Formula	Symmetry	Case	Method	Remark	Result	experimental value
Mn4Al	I4/m	-	PBEsol+DMFT	-	theoretical band-gap energy 0.00 eV	-
KNbO3	Amm2	at 7.5 GPa	AM05	-	atomic volume 12.3 Å³ per atom	KNbO3 (Amm2) at ambient pressure: volume = 12.94 Å³/atom (diffraction)
Nb	Fd-3m	-	HSEsol	-	atomic volume 18.1 Å³ per atom	Nb (Im-3m): volume = 18.56 Å³/atom (diffraction)
Cs2PdHgBr6	I4/mmm	-2% uniaxial strain along [100]	DFT-HSE06	-	c 11.46 Å; mass per unit volume 4.798 g/cm³; mean nearest-neighbor separation 2.752 Å; distance from bromine to the closest atom in its first coordination shell 2.450 Å; longest Br bond length in the first coordination shell 2.460 Å; average strain perpendicular to the loading direction 0.653 %	-
CH7P7O4	Pc	+1% biaxial strain in the (100) plane	r²SCAN+D3(BJ)	doubtful	hole eff. mass (directional harmonic avg.) 1.542 m_e	-
Nb6MoOs	Pmmm	-	AM05	-	D(E) averaged from about 0.2 eV below to about 0.2 eV above E_F 0.658 states/eV per atom	-
YIn2AlP4	I4/mmm	-	DFT-PBEsol	-	atomic volume 20.0 Å³ per atom	-
CSe2	P4_2/mnm	-	vdW-DF-cx	-	elastic constant C33 6.09 GPa; elastic constant C44 2.66 GPa; polycrystalline Poisson's ratio ν (Hill average) 0.308	-
Zr2SiGeO8	I-4m2	-	rigid-ion Morse (force field)	-	atomic volume 11.4 Å³ per atom	-
MgHf3N4	Pm-3m	-	HISS+SOC	-	compression modulus 275 GPa	-
CdSiO3	P2_1/c	+2% uniaxial strain along [010], other dimensions held	DFT-PBEsol	doubtful	hole eff. mass (directional harmonic avg.) 3.046 m_e	-
Zn2As2O7	P-1	-	DFT-PBEsol	-	longitudinal sound velocity v_l (polycrystalline) 5.687 km s⁻¹; transverse sound velocity v_t of the polycrystalline aggregate 2.606 km s⁻¹; elastic Debye temperature θ_D 381.7 K	-